DFT results

HSE06 gives orthorhombic SrNb₆O₁₆ (Amm2, #38) a lattice constant a of 3.837 Å, a lattice constant b of 10.35 Å, a lattice constant c of 14.80 Å, a density of 5.094 g/cm³ and a mean distance to the nearest neighbour of 1.948 Å. In the lab, it shows a = 3.954, b = 10.187, c = 14.786 Å (powder X-ray diffraction, on the paper's own axes).
HSE06+D3 predicts that V2Se3SH2 (Pm) has a lattice constant a of 5.499 Å, a lattice constant b of 3.177 Å, a lattice constant c of 6.860 Å, a density of 5.359 g/cm³ and a mean distance to the nearest neighbour of 2.133 Å.
r2SCAN gives Co5Ga6 (Immm) (-1% uniaxial strain along [100]) a lattice constant a of 3.975 Å, a lattice constant b of 5.599 Å, a lattice constant c of 12.05 Å, a density of 8.828 g/cm³, a mean distance to the nearest neighbour of 2.427 Å and a shortest distance from Ga to its first shell of neighbours of 2.407 Å.
HSE06+D3 gives monoclinic C₈H₄As₂ (P2₁/c, #14) (under 2 GPa) a lattice constant a of 3.997 Å, a lattice constant b of 8.034 Å, a lattice constant c of 11.65 Å, a density of 2.282 g/cm³, a mean distance to the nearest neighbour of 1.255 Å and a shortest distance from H to its first shell of neighbours of 1.081 Å.
HSE06 gives trigonal CdZn₅Se₄Te₂ (P31m, #157) (biaxially strained by -0.8% in the (0001) plane) a lattice constant a of 7.178 Å, a lattice constant c of 6.898 Å, a density of 5.450 g/cm³, a mean distance to the nearest neighbour of 2.507 Å, a shortest distance from Se to its first shell of neighbours of 2.451 Å and a longest distance from Se to its first shell of neighbours of 2.667 Å.
HSE06 predicts that monoclinic La₂ScInO₆ (P2₁/c, #14) has a lattice constant a of 8.177 Å, a lattice constant b of 5.685 Å, a lattice constant c of 5.863 Å, a density of 6.502 g/cm³, a mean distance to the nearest neighbour of 2.170 Å and a β of the conventional cell of 90.08 °.
PBEsol predicts that tetragonal TiTa₄Fe₅ (P4/mmm, #123) (biaxially strained by +2.4% in the (001) plane) has a lattice constant a of 3.077 Å, a lattice constant c of 14.72 Å, a density of 12.52 g/cm³, a mean distance to the nearest neighbour of 2.624 Å, a shortest distance from Fe to its first shell of neighbours of 2.609 Å and a longest distance from Fe to its first shell of neighbours of 3.077 Å.
HSE06 predicts that Mg2Cd5STe6 (Cm) has a lattice constant a of 32.53 Å, a lattice constant b of 4.554 Å, a lattice constant c of 6.395 Å, a density of 5.034 g/cm³, a mean distance to the nearest neighbour of 2.727 Å and a β of the conventional cell of 101.2 °.
r2SCAN gives trigonal Al₆N₂P₃As (P3m1, #156) (under 8 GPa) a lattice constant a of 3.547 Å, a lattice constant c of 17.67 Å, a density of 3.085 g/cm³, a mean distance to the nearest neighbour of 2.093 Å, a shortest distance from P to its first shell of neighbours of 2.238 Å and a longest distance from P to its first shell of neighbours of 2.312 Å.
HSE06 gives tetragonal Cs₂InF₅ (P4/mmm, #123) a lattice constant a of 6.760 Å, a lattice constant c of 4.263 Å, a density of 4.055 g/cm³, a mean distance to the nearest neighbour of 2.358 Å, a shortest distance from Cs to its first shell of neighbours of 3.219 Å and a longest distance from Cs to its first shell of neighbours of 3.380 Å.
r2SCAN gives tetragonal Ti₅Co₃ (P4/mmm, #123) (under 9 GPa) a lattice constant a of 2.941 Å, a lattice constant c of 12.40 Å, a density of 6.444 g/cm³, a mean distance to the nearest neighbour of 2.546 Å, a shortest distance from Co to its first shell of neighbours of 2.533 Å and a longest distance from Co to its first shell of neighbours of 2.941 Å.
PBEsol gives rhombohedral CoAgSn₆ (R3̄, #148) a lattice constant a of 6.350 Å, a lattice constant c of 16.20 Å, a density of 7.740 g/cm³ and a mean distance to the nearest neighbour of 2.522 Å.
r²SCAN+rVV10 predicts that monoclinic Sn₃O₄ (tritin tetroxide) (P2₁/c, #14) has a lattice constant a of 8.125 Å, a lattice constant b of 4.846 Å, a lattice constant c of 5.762 Å, a density of 6.172 g/cm³, a mean distance to the nearest neighbour of 2.070 Å and a β of the conventional cell of 94.83 °.
r2SCAN predicts that orthorhombic V₅Ge (Cmmm, #65) has a lattice constant a of 4.135 Å, a lattice constant b of 12.32 Å, a lattice constant c of 3.146 Å, a density of 6.784 g/cm³ and a mean distance to the nearest neighbour of 2.560 Å.
HSE06 predicts that antifluorite dimagnesium carbide (under uniaxial strain of -2% in the [111] direction) has a lattice constant a of 5.394 Å, a density of 2.567 g/cm³, a mean distance to the nearest neighbour of 2.296 Å, a shortest distance from C to its first shell of neighbours of 2.296 Å, a longest distance from C to its first shell of neighbours of 2.349 Å and a mean transverse strain of 0.496 %. When unstrained Mg2C (cubic, Fm-3m) is measured, the density is 2.503 g/cm³.
r2SCAN gives rhombohedral InGaZnO₄ (IGZO) (R3m, #160) (biaxially strained by -1.5% in the (112̄0) plane) a lattice constant a of 3.296 Å, a lattice constant c of 25.42 Å, a density of 6.440 g/cm³, a mean distance to the nearest neighbour of 1.970 Å, a shortest distance from In to its first shell of neighbours of 2.165 Å and a longest distance from In to its first shell of neighbours of 2.199 Å. In the lab, InGaZnO4 (amorphous) shows a density of 5.9 g/cm³ (film, X-ray reflectivity).